crystal & space group & system & theory & result & experimental value \\
\hline
CdSnBr6 & - & sheet & r²SCAN & E$_{vac}$ − E$_{VBM}$ 7.58 eV & - \\
AuCl (gold(I) chloride) & - & 2D sheet, +0.5% in-plane biaxial strain & SCAN & E$_{vac}$ − E$_{VBM}$ 5.69 eV & - \\
TiWNb2Co8 & P3m1 & - & SevenNet-0 (machine-learned potential) & mean atomic volume 12.5 Å^3/atom & - \\
tetragonal germanium disulfide & I$\bar{4}$2d, no. 122 & (110) biaxial strain, ε$_∥$ = -1.5%, ε$_⊥$ = 0 & PBE0@PBE & calculated band gap 4.04 eV & unstrained GeS2 (phase not stated): band gap 3.4 eV \\
tetragonal CuSnO$_2$ & P4mm, no. 99 & +1.5% uniaxial deformation along [001] & LDA & D(E) averaged from about 0.2 eV below to about 0.2 eV above E$_F$ 0.433 states/eV per atom; average Fermi velocity 3.310 10⁵ m/s & - \\
hexagonal BeLa$_2$As$_2$Te & P$\bar{6}$m2, no. 187 & - & PW91 & electron effective mass m* 0.71 mₑ & - \\
tetragonal Zn$_2$SSe & P$\bar{4}$m2, no. 115 & under biaxial strain of +1.5% in the (001) plane & LAK & mean atomic volume 22.3 Å^3/atom & - \\
tetragonal lead titanate & - & under biaxial strain of -1% in the (110) plane & GGA-PBEsol & directional harmonic mean hole mass ⟨1/m$_h$*⟩⁻¹ 0.465 mₑ; energy relative to the unstrained structure 1.615 meV per atom; average of the two in-plane principal stresses (tension taken as positive) -1.960 GPa & - \\
tetragonal Zn$_5$S$_4$Se & I$\bar{4}$m2, no. 119 & (001) biaxial strain, ε$_∥$ = +2.4%, ε$_⊥$ = 0 & optB88-vdW & electron effective mass m* 0.14 mₑ & - \\
orthorhombic SnGe & Pmma, no. 51 & -0.8% uniaxial deformation along [100] & GFN1-xTB (tight binding) & mean atomic volume 28.2 Å^3/atom & - \\
rhombohedral Ta$_4$Mo$_2$RuCo & R$\bar{3}$m, no. 166 & (0001) biaxial strain, ε$_∥$ = +2%, ε$_⊥$ = 0 & GGA-PBE & calculated band gap 0.00 eV & - \\
hexagonal TaCr$_5$N$_6$ & P$\bar{6}$m2, no. 187 & under 12 GPa pressure & GGA-PBE & mean atomic volume 8.3 Å^3/atom & - \\
orthorhombic HgCdSeTe & Pmm2, no. 25 & under biaxial strain of -4.5% in the (010) plane & r²SCAN & longest Cd–X distance (X = first-shell neighbor) 2.778 Å; (010) out-of-plane strain 4.597 % & - \\
cubic barium titanate & Pm$\bar{3}$m, no. 221 & shear strain of +1.8% between the [110] and [001] directions & LDA & calculated band gap 1.73 eV & unstrained BaTiO3 (Pm-3m): band gap 3.41 eV (thermal gap from high-temperature equilibrium conductivity (above 600 C), conductivity minimum vs PO2) \\
CdMnCl$_4$ & - & 2D sheet, uniaxial strain of +2% in the sheet plane, transverse to the shortest primitive vector & HSE & E$_{vac}$ − E$_{VBM}$ 7.79 eV & - \\
FeB-type zirconium monosilicide & - & under biaxial strain of -2.4% in the (001) plane & GGA-PBEsol & mean atomic volume 16.7 Å^3/atom & unstrained ZrSi (Pnma): volume 17.41 Å³/atom (diffraction) \\